HfO₈Sn₃ (Cmmm) was studied in GGA-PBE, where its enthalpy of formation equals -2.1 eV/atom. Within DFT-LDA, STeZn₂ (P3m1) ((112̄0)-plane biaxial strain: -1.5%) is found to have a lowest zone-center optical phonon frequency (negative if imaginary) of 43.81 cm^-1. Mg5ZnS6 (C2/m) (+2% uniaxial strain along [100]) was studied in r²SCAN, where its average volume per atom equals 18 A^3/atom. Within DFT-LDA, VTiCN (R3m) is found to have an average volume per atom of 9 A^3/atom. Ga4P2AsSb (I-4) (+0.8% biaxial strain in the (110) plane) was studied in GGA-PBEsol, where its hole conductivity effective mass (directional harmonic mean) equals 0.118 m_e, its strain energy Es equals 1.229 meV atom⁻¹ and its average of the two in-plane principal stresses (tension taken as positive) equals 1.201 GPa. MoRu (P6̄m2) was studied in DFT-LDA, where its DOS near EF (about ±0.2 eV) equals 0.907 states/eV per atom and its mean carrier speed at the Fermi energy equals 5.043 10⁵ m/s. A nanosheet of MoS₂Se₂W was studied in GGA-PBE (remark: without LO-TO splitting), where its highest Γ-point phonon frequency equals 398 cm^-1. Mg2Al5 (I4/mmm) was studied in GGA-PBEsol, where its a-axis lattice constant equals 2.927 Å, its unit-cell edge length c equals 28.94 Å, its density equals 2.459 g cm⁻³, its ⟨dNN⟩ equals 2.873 Å, its shortest Mg nearest-neighbour distance equals 2.927 Å and its d_max from Mg to its first coordination shell equals 3.007 Å. Within PBEsol+U, BiMn2SbO6 (R3) (spins alternating (0001) planes) is found to have a theoretical bandgap of 0.6 eV. Within MACE-MPA-0 (machine-learned potential), wurtzite CdTe (P6₃mc) is found to have a lowest zone-center optical phonon frequency (negative if imaginary) of 27.42 cm^-1. Within GGA-PBE, BiLiO₆Ti₂ (R3) ((0001)-plane biaxial strain: +2%) (remark: doubtful) is found to have a hole conductivity effective mass (directional harmonic mean) of 2.477 m_e. Ba₂NbO₆Sc (Amm2) was studied in SCAN, where its theoretical bandgap equals 2.0 eV. CoNiSi4 (P4/mmm) (+0.75% uniaxial strain along [100]) was studied in GGA-PBE, where its unit-cell edge length c equals 5.340 Å, its density equals 4.881 g cm⁻³, its ⟨dNN⟩ equals 2.324 Å, its shortest Si nearest-neighbour distance equals 2.318 Å, its d_max from Si to its first coordination shell equals 2.720 Å and its mean transverse normal strain equals -0.201 %. Ag₂CuSn (Pm) was studied in GGA-PBE, where its average volume per atom equals 18 A^3/atom. Within MACE-MPA-0+D3(BJ) (machine-learned potential), BiCa₂O₆Ta (P2₁/c) is found to have an enthalpy of formation of -2.7 eV/atom. Within r²SCAN, AlN₃Sc₂ (P3̄m1) (under uniaxial strain of -1.6% in the [0001] direction) is found to have an average volume per atom of 10 A^3/atom. NbTaC2 (P4/mmm) was studied in GGA-PBE, where its elastic stiffness c13 equals 104.4 GPa, its elastic stiffness c33 equals 746.2 GPa and its elastic stiffness c44 equals 185.6 GPa. Within DFT-LDA, AsIW (P6̄m2) (1 GPa) is found to have an average volume per atom of 20 A^3/atom. Within GGA-PBE, Sc2InAlN4 (R-3m) (+2.4% biaxial strain in the (0001) plane) is found to have an electron effective mass m* of 0.54 m_e. Within PBE+D3, Ba₂H₈PbSn (P4mm) (remark: doubtful: the gap is so narrow that the bands may be crossed or inverted) is found to have a theoretical minimum direct band gap of 0.084 eV. GeN₂Zn (R3m) was studied in GGA-PBE, where its a-axis lattice constant equals 3.224 Å, its unit-cell edge length c equals 15.97 Å, its density equals 5.753 g cm⁻³, its ⟨dNN⟩ equals 1.892 Å, its shortest Zn nearest-neighbour distance equals 1.984 Å and its d_max from Zn to its first coordination shell equals 2.120 Å. Within MACE-MPA-0 (machine-learned potential), CNTiZr (P4/mmm) is found to have a GH of 166.4 GPa, a Hill-averaged Young's modulus of 409.0 GPa, an elastic stiffness c11 of 491.0 GPa, an elastic stiffness c12 of 189.2 GPa, an elastic stiffness c13 of 108.3 GPa and an elastic stiffness c33 of 478.7 GPa. Experimentally, CNTiZr (alloy, Fm-3m) has a Young's modulus of 430 GPa (sound velocity). Within r²SCAN, Pt₅Rh₃ (I4/mmm) ((001)-plane biaxial strain: +0.5%) is found to have a DOS near EF (about ±0.2 eV) of 1.720 states/eV per atom, a strain energy Es of 0.716 meV atom⁻¹ and an average of the two in-plane principal stresses (tension taken as positive) of 1.617 GPa. Within r²SCAN, chalcopyrite AlLiTe₂ (cell parameters taken from LiGaTe₂) is found to have a ⟨dNN⟩ of 2.662 Å and a mean distance d_avg of the 4 nearest atoms from the Al site of 2.627 Å.